First-principles data

AgAl5 (space group C2/m, monoclinic) was studied in DFT-LDA, where its theoretical electronic band gap equals 0.0 eV.

NaK2Br3 (space group I4/mmm) (on the lattice of NaK2Cl3) was studied in TM, where its theoretical electronic band gap equals 4.8 eV.

Mn2Bi (space group P4/nmm, tetragonal) was studied in AM05 (remark: not the ground state), where its theoretical electronic band gap equals 0.0 eV.

Within r2SCAN+SOC, MoP (space group P-6m2) (+2.4% uniaxial strain along [1-100], other dimensions held) is found to have a theoretical electronic band gap of 0.0 eV. Experimentally, unstrained MoP (P-6m2) has a band gap of 0 eV (a metal, no gap).